| Compound | Space group | System | Method | Result | experimental value |
|---|---|---|---|---|---|
| AgAl₂Co₂ | R3m, No. 160 | - | DFT-r2SCAN | unit-cell parameter a 2.737 Å; unit cell dimension c 31.46 Å | - |
| Ba₃MnO₉Sb₂ | P-3m1, No. 164 | - | DFT-HSE06 | maximum spin magnetic moment on a single atom 4.530 Bohr magnetons | Ba3MnO9Sb2 (C2/c): ordered moment = 4.08 μB (for Mn, 2.3 K, powder neutron diffraction) |
| GeHfS | P4/nmm, No. 129 | Ga_Ge, 1 in every 8 substituted | DFT-r2SCAN | unit-cell parameter a 3.608 Å; unit cell dimension c 7.987 Å; average distance from the dopant site to its 8 nearest neighbors 2.685 Å; atomic volume change ΔΩ/Ω_0 -0.261 % | - |
| MgO (magnesium oxide) | P6₃mc, No. 186 | (11-20) surface, t_film = 8.1 Å | DFT-r2SCAN | calculated energy band gap 3.55 eV | bulk MgO (Fm-3m): band gap = 7.8 eV (direct) |
| CuLi₅O₄ | - | thin film exposing the (100) face, slab thickness of about 10 Å, indexed in the ordered cell, Li atoms nearest the surface replaced with K | DFT-PBEsol | ionisation energy 1.32 eV | - |
| Nb₂C (diniobium carbide) | P-3m1, No. 164 | - | HSE03 | density of states within about 0.4 eV of the Fermi energy 0.339 states/eV per atom | - |
| AgPRuSr | P4/nmm, No. 129 | V_Ru⁰, 32-atom host supercell, chemical potentials taken from the elemental phases | DFT-PBEsol | E_form 2.12 eV | - |
| inverse perovskite Ba₃OSi | - | V_Si⁰, 40-atom simulation cell | DFT-r2SCAN | calculated largest eigenvalue gap in the neighborhood of the Fermi level 0.442 eV; calculated energy gap between occupied and unoccupied states 0.000 eV | undoped Ba3OSi (orthorhombic inverse perovskite, Pnma): band gap = 0.62 eV (ceramic, 300 K, diffuse reflectance) |